{"formula": "Y2Cd", "sg": "I4/mmm", "xc": "r2SCAN", "magnetic moment per atom [μB per atom]": 0.00}
{"formula": "La₂Si₃O₉", "sg": "P6₃/m", "xc": "PBE0", "calculated minimum direct band gap [eV]": 7.21, "calculated band gap with SOC [eV]": 7.01, "theoretical density [g cm⁻³]": 4.07, "E_compound − E_competing phases [meV atom⁻¹]": 35}
{"formula": "orthopyroxene InLiGe₂O₆", "xc": "r2SCAN", "K_0 [GPa]": 89}
{"formula": "Zn₁₅HgO₁₆", "sg": "Cm", "xc": "r2SCANh", "theoretical density [g cm⁻³]": 6.20, "E_compound − E_competing phases [meV atom⁻¹]": 20}
{"formula": "SnIrMg", "sg": "F4̄3m", "xc": "r2SCAN", "magnetic moment per atom [μB per atom]": 0.00}
{"formula": "pyrochlore Nb₂Hg₂O₇", "case": "neutral Nb monovacancy (VNb), Nb-rich chemical potentials", "xc": "r2SCAN", "defect formation enthalpy ΔH_f [eV]": 13.22}
{"formula": "GaZnAgS₃", "sg": "C222₁", "xc": "r2SCAN", "shear modulus [GPa]": 26, "Young's modulus (Y) [GPa]": 69}
{"formula": "AlAuHf", "sg": "P6̄m2", "xc": "r2SCAN", "formation energy per atom [eV/atom]": -0.60}
{"formula": "IrRbAs", "sg": "P4/nmm", "case": "(001) surface", "xc": "optB86b-vdW", "surface energy σ [J/m²]": 0.18}
{"formula": "MoSc₆O₁₂", "sg": "R3̄", "xc": "TASK", "calculated TASK lowest direct band gap minus fundamental band gap [eV]": 0.11}
{"formula": "Al₃Zn", "sg": "Pm3̄m", "case": "(111) surface", "xc": "r2SCAN", "surface energy σ [J/m²]": 0.83}
{"formula": "Pd₄CaSb₂", "sg": "P4₂/mnm", "case": "(210) surface", "xc": "r2SCAN", "WF [eV]": 3.87}
{"formula": "Zr5Ga3", "sg": "P63/mcm", "xc": "r2SCAN", "K_0 [GPa]": 113}
{"formula": "InCuPd₂", "sg": "I4/mmm", "xc": "r2SCAN", "formation energy per atom [eV/atom]": -0.44}
{"formula": "LiNbO3-type SnZnO₃", "case": "Mg interstitial (Mgᵢ)", "xc": "the study of a defect (r2SCAN, against HSE06's band edges)", "formation energy of the defect with the Fermi level at mid-gap, under growth conditions that favour it [eV]": -0.76, "energy to form the interstitial from its elemental reservoir at a mid-gap Fermi level [eV]": -3.99}
{"formula": "GaInS₃", "sg": "P6₁", "xc": "HSE06", "calculated E_g [eV]": 3.21, "experiment": "band gap 2.73 eV (imaging spectroscopic ellipsometry)"}
{"formula": "RaSe₂S", "sg": "P4̄2₁m", "xc": "HSE06", "calculated minimum direct band gap [eV]": 2.07, "calculated band gap with SOC [eV]": 1.86}
{"formula": "spinel Sc₂MgS₄", "xc": "r2SCAN+rVV10", "theoretical density [g cm⁻³]": 2.68, "E_compound − E_competing phases [meV atom⁻¹]": -6, "cohesive energy [eV/atom]": 5.29}
{"formula": "Pt₂Ni₃", "sg": "Cmmm", "xc": "r2SCAN", "formation energy per atom [eV/atom]": -0.11}
{"formula": "V₃ScO₉", "sg": "C2/c", "xc": "r2SCAN+rVV10", "theoretical density [g cm⁻³]": 2.73, "E_compound − E_competing phases [meV atom⁻¹]": 28, "cohesive energy [eV/atom]": 6.23}
{"formula": "ZrGeO₄", "sg": "I4₁/a", "xc": "r2SCAN", "r2SCAN full-QHA average linear CTE at 300 K [ppm/°C]": 4.9, "percentage of the positive CTE contribution offset by negative-Grüneisen modes at 300 K (r2SCAN) [%]": 0.00}
{"formula": "ScTe", "sg": "P63/mmc", "case": "(20-23) surface", "xc": "r2SCAN+rVV10", "remark": "perhaps lowered by a distortion", "surface energy σ [J/m²]": 0.86}
{"formula": "AlGa₇P₈", "sg": "F4̄3m", "xc": "DD-r2SCANH with spin-orbit coupling", "calculated E_g [eV]": 2.36}
{"formula": "In₂TeS₅", "sg": "P1", "xc": "r2SCAN+rVV10", "K_0 [GPa]": 22}
{"formula": "V2Se3S", "sg": "Pm", "xc": "r2SCAN+rVV10", "formation energy per atom [eV/atom]": -0.90}
{"formula": "α-Ta5Si3", "sg": "I4/mcm", "xc": "r2SCAN", "calculated E_g [eV]": 0.00, "experiment": "band gap 0 eV (metallic, no gap)"}
{"formula": "Na4BaGe2Si10B2O30", "sg": "P-1", "xc": "r2SCAN", "shear modulus [GPa]": 58, "Young's modulus (Y) [GPa]": 144}
{"formula": "Sr₂GeO₄", "sg": "I4/mmm", "case": "NM calculation", "xc": "r2SCAN", "formation energy per atom [eV/atom]": -2.67}
{"formula": "Na2HgO2", "sg": "I4/mmm", "xc": "HSE06", "magnetic moment per atom [μB per atom]": 0.00}
{"formula": "BiPtMg", "sg": "F4̄3m", "case": "(111) surface", "xc": "r2SCAN", "surface energy σ [J/m²]": 0.77}
{"formula": "PtZrGe₂", "sg": "P4/nmm", "case": "(103) surface", "xc": "r2SCAN", "surface energy σ [J/m²]": 1.28}
{"formula": "PbAgBr₃", "sg": "Cmcm", "case": "ion: Br, by: vacancy, directions: 1", "xc": "a search for hops corrected in HSE06 (with a learned potential, which alone relaxed some or all structures)", "HSE06 migration energy for vacancy-mediated Br diffusion along the most favorable pathway [eV]": 0.439}